Calculated properties

NiGeO$_3$ [Pmma] / r²SCAN+U / elastic stiffness C44 68.7 GPa / elastic stiffness C55 11.2 GPa / elastic stiffness C66 48.8 GPa
La$_4$AsTe$_3$ [Cmmm] / r²SCAN+rVV10 / elastic stiffness C11 102 GPa / elastic stiffness C12 16.6 GPa / elastic stiffness C13 66.9 GPa / elastic stiffness C22 153 GPa / elastic stiffness C23 16.0 GPa / elastic stiffness C33 104 GPa
LaNiCuGaSn [P4/nmm] / r²SCAN / ε′(633 nm) -3.2 / imaginary part of the dielectric constant at a wavelength of 633 nm 14
Al$_2$SbP [I$\bar{4}$2d] / r²SCAN+rVV10 / unsigned quadrupole coupling constant (QCC) of Sb 21.4 MHz / highest NQR transition frequency for Sb 6.42 MHz / electric field gradient V$_{zz}$ at P 0.65 ×10²¹ V/m² / quadrupole asymmetry parameter for phosphorus 0.00
BaFeMo$_2$O$_8$ [C2/m] / r²SCAN+U / magnetization M 0.3 Bohr magnetons per atom
CsNaMnCl6 [P312] / r²SCAN+U+rVV10 / ⟨q$_{Bader}$⟩(Cs) 0.90 e / ⟨q$_{Bader}$⟩(Na) 0.88 e / ⟨q$_{Bader}$⟩(Mn) 1.68 e / ⟨q$_{Bader}$⟩(Cl) -0.58 e
PdP2 [C2/c] / r²SCAN / electric field gradient V$_{zz}$ at P -6.35 ×10²¹ V/m² / quadrupole asymmetry parameter for phosphorus 0.65
ZnScTe [R$\bar{3}$m] / r²SCAN+rVV10 / interband ε$_2$ at 0.5 eV 0.82 / interband ε$_2$ at 0.75 eV 2.4 / interband ε$_2$ at 1 eV 6.6 / interband ε$_2$ at 1.25 eV 12 / interband ε$_2$ at 1.5 eV 8.8 / interband ε$_2$ at 2 eV 8.1
K3NpSn2Se6 [C2/m] / r²SCAN+rVV10 / average volume of potassium atoms by Bader partitioning 21.6 Å³ / average volume of neptunium atoms by Bader partitioning 20.6 Å³ / average volume of tin atoms by Bader partitioning 22.5 Å³ / average volume of selenium atoms by Bader partitioning 36.8 Å³
Sr$_2$NiCu$_3$ [Fmmm] / r²SCAN / Sr 4d projected DOS at the Fermi level (states/eV per Sr atom) 0.36 / Ni 3d projected DOS at the Fermi level (states/eV per Ni atom) 0.66 / Cu 3d projected DOS at the Fermi level (states/eV per Cu atom) 0.095
beta-NaFeO2-type LiGaSe$_2$ / r²SCAN / computed electronic band gap 2.7 eV [experiment: band gap = 3.13 eV (295 K, optical transmittance)]
Tc$_2$N [P6$_3$/mmc] / r²SCAN / 450 nm reflectance 60 % / 550 nm reflectance 56 % / 633 nm reflectance 55 % / 650 nm reflectance 55 %